Formula; Symmetry; System; Method; Remark; EA [eV]; experiment
H4 Li2 Pd1; I4/mmm, No. 139; (101) surface plane, t_film = 11.0 Å; SCAN; -; 3.6; -
La2GeBr2; R-3m; sheet, 1 layer; rev-vdW-DF2; -; 4.5; -
B2 N1 P1; R3m, No. 160; (11-20) surface plane, t_film = 8.7 Å; vdW-DF; -; 4.6; -
Ga1 In1 S2; R3m, No. 160; free-standing 2D crystal, 2L; HSE06@PBE; doubtful; 4.0; -
3C-carborundum; F-43m, No. 216; (110) surface plane, 7.7 Å layer with hydrogen surface passivation; HSE06@PBE; -; 2.7; -
CdHgSTe; R3m; (11-20) surface, 8.7 Å film; PBE+D3; -; 4.4; -
low quartz (silicon dioxide); -; (0001) surface plane, t_film = 5.5 Å; HSE06@PBE; -; 4.5; SiO2 (amorphous): electron affinity = 0.9 eV (300 K, approximate)
Cd1 Hg1 S2; P3m1, No. 156; (11-20) surface plane, t_film = 6.3 Å; PBE+D3(BJ); -; 4.1; -
As3 Ga2 In1; Imm2, No. 44; (010) surface plane, t_film = 12.5 Å; PBE+D3; -; 4.0; -
Dy1 Li1 S2; R-3m, No. 166; (11-20) surface plane, t_film = 3.9 Å; DFT-PBE; -; 4.9; -
GaAl2SbAs2; P3m1; (11-20) surface, 4.2 Å film; DFT-PBE; -; 3.7; -
orthorhombic magnesium germanium nitride; -; (100) surface plane, t_film = 5.5 Å; PW91; -; 3.2; -
Ge2 Si1; C2/m, No. 12; (100) surface plane, 11.9 Å layer with hydrogen surface passivation; HSE06@PBE; -; 3.1; -
baddeleyite (zirconium oxide); -; (100) surface plane, t_film = 10.1 Å; DFT-PBE; -; 3.7; ZrO2 (phase not stated): electron affinity = 2.5 eV
perovskite magnesium metagermanate; -; (001) surface plane, t_film = 7.4 Å; WC; -; 4.8; -
K1 La1 O4 Ti1; P4/nmm, No. 129; (100) surface plane, t_film = 5.7 Å; DFT-HSE06; -; 1.3; -
chalcopyrite copper gallium ditelluride; -; (110) surface plane, t_film = 4.2 Å; DFT-PBEsol; -; 3.8; -
Mo3 S4 Se2; Cm, No. 8; free-standing 2D crystal, 2L; PBE+D3(BJ); doubtful; 3.7; -
cotunnite-type strontium dihydride; Pnma, No. 62; (001) surface plane, t_film = 14.4 Å; optB88-vdW; -; 1.5; -
Ge2BiSb3Te8; Pm; sheet, 1 layer; rev-vdW-DF2; doubtful; 4.4; -
Ga2TeSe; -; sheet; HSE06@PBE; doubtful; 4.0; -
rock-salt lead(II) telluride; Fm-3m, No. 225; (110) surface plane, t_film = 11.4 Å; DFT-PBEsol; -; 4.3; PbTe (cubic, Fm-3m): electron affinity = 4.6 eV (298 K)
Hf1 S10 Sn4; C2/m, No. 12; free-standing 2D crystal, 2L; r2SCAN+rVV10; doubtful: the k-mesh, or the interpolation on it, may be too coarse; 5.6; -
Al3 Ga2 N6 Sc1; C2/m, No. 12; (010) surface plane, t_film = 13.4 Å; DFT-PBE; -; 4.5; -
Al1 In2 Sb3; I-4m2, No. 119; (100) surface plane, t_film = 6.8 Å; DFT-PBEsol; -; 4.7; -
InAlS3; Cm; sheet, 1 layer; DFT-HSE06; doubtful; 5.0; -
HfZrO4 (hafnium zirconate); I4_1/a, No. 88; (110) surface plane, t_film = 7.2 Å; WC; -; 2.4; -
Al1 As2 In1; P3m1, No. 156; (11-20) surface plane, t_film = 10.4 Å; HSEsol; -; 3.8; -
zinc-blende GaP; F-43m; (110) surface, 7.7 Å film; SCAN; -; 4.2; electron affinity = 3.74 eV ((110) face, photoemission ionisation energy less the band gap)
SnGeSe2; Pmc21; sheet, 3 layers; HSE06@PBE; doubtful; 4.0; -
Ge1 Hg1 Se2; Pmn2_1, No. 31; (100) surface plane, t_film = 7.8 Å; DFT-PBEsol; -; 5.0; -
monoclinic gallia; -; (001) surface plane, t_film = 22.9 Å; DFT-PBE; -; 5.8; Ga2O3 (C2/m): electron affinity = 4 eV (approximate)